{"formula": "NbTi3Si2Ge2", "sg": "Pm", "xc": "PET-MAD-S 1.6 (machine-learned potential)", "volume per atom [Å3/atom]": 15.7}
{"formula": "HfMoS3Te", "sg": "P3m1", "case": "(0001) plane strained biaxially by +2%", "xc": "rev-vdW-DF2", "volume per atom [Å3/atom]": 22.0}
{"formula": "LaNi2As2", "sg": "P4/nmm", "xc": "PET-OMat-S (machine-learned potential)", "volume per atom [Å3/atom]": 17.2}
{"formula": "ordered In0.75Ga0.25P0.5As0.5", "sg": "Pmm2", "xc": "PBEsol", "volume per atom [Å3/atom]": 25.4}
{"formula": "RuC2", "sg": "Pmmn", "xc": "PET-OMAD-S (machine-learned potential)", "volume per atom [Å3/atom]": 9.6}
{"formula": "ordered PbZnS0.5Se1.5", "sg": "Pm", "xc": "PBEsol", "volume per atom [Å3/atom]": 25.7}
{"formula": "Sb2S2Te", "sg": "I4/mmm", "case": "under an applied pressure of 6 GPa", "xc": "PBE+D3(BJ)", "volume per atom [Å3/atom]": 22.6}
{"formula": "ordered ScTa0.5Nb0.5O4", "sg": "P2", "case": "+1.2% [100] uniaxial strain", "xc": "MACE-MPA-0 (machine-learned potential)", "volume per atom [Å3/atom]": 12.1}
{"formula": "In6WO12", "sg": "R-3", "case": "+0.5% [1-100] uniaxial strain", "experiment": "unstrained In6WO12 (R-3): volume 12.19 Å³/atom (diffraction)", "xc": "PBEsol", "volume per atom [Å3/atom]": 12.3}
{"formula": "SrAl2Ge2", "sg": "P-3m1", "xc": "PBE", "volume per atom [Å3/atom]": 23.7}
{"formula": "Al2GaAs3", "sg": "I-4m2", "xc": "PBEsol+D3", "volume per atom [Å3/atom]": 22.9}
{"formula": "ZnTe", "sg": "P63mc", "case": "+1.5% [11-20] uniaxial strain", "experiment": "unstrained ZnTe (F-43m): volume 28.22 Å³/atom (diffraction)", "xc": "MACE-MPA-0 (machine-learned potential)", "volume per atom [Å3/atom]": 30.0}
{"formula": "Zr2TiC", "sg": "P63/mmc", "case": "(0001) plane strained biaxially by +0.8%", "xc": "PBEsol", "volume per atom [Å3/atom]": 17.1}
{"formula": "KLaSn2O6", "sg": "Pmm2", "xc": "r2SCAN", "volume per atom [Å3/atom]": 13.4}
{"formula": "K5NBr2", "sg": "P4/mmm", "case": "under an applied pressure of 1 GPa", "xc": "PET-OMat-S (machine-learned potential)", "volume per atom [Å3/atom]": 32.3}
{"formula": "KEuHfNbO6", "sg": "F-43m", "xc": "SevenNet-0 (machine-learned potential)", "volume per atom [Å3/atom]": 13.8}
{"formula": "V3Mn3Sn2", "sg": "Amm2", "case": "(001) plane strained biaxially by +1.6%", "xc": "PBEsol", "volume per atom [Å3/atom]": 14.4}
{"formula": "Rb3TaO8", "sg": "I-42m", "experiment": "volume 16.76 Å³/atom (diffraction)", "xc": "PET-MAD-S 1.6 (machine-learned potential)", "volume per atom [Å3/atom]": 16.7}
{"formula": "SrMn2O4", "sg": "C2/c", "case": "+1.5% [100] uniaxial strain", "xc": "PET-OMat-S (machine-learned potential)", "volume per atom [Å3/atom]": 13.4}
{"formula": "GaAlO3", "sg": "R-3", "xc": "RPBE", "volume per atom [Å3/atom]": 9.6}
{"formula": "TiPBr", "sg": "P-6m2", "xc": "vdW-DF2", "volume per atom [Å3/atom]": 25.6}
{"formula": "cubic BaZrO3", "experiment": "volume 14.73 Å³/atom (diffraction)", "xc": "PBE", "volume per atom [Å3/atom]": 15.1}
{"formula": "Si2CGe", "sg": "Pmn21", "case": "+0.75% biaxial strain in the (001) plane", "xc": "PBEsol", "volume per atom [Å3/atom]": 14.9}
{"formula": "WCoSi", "sg": "Pnma", "xc": "MACE-MPA-0 (machine-learned potential)", "volume per atom [Å3/atom]": 12.3}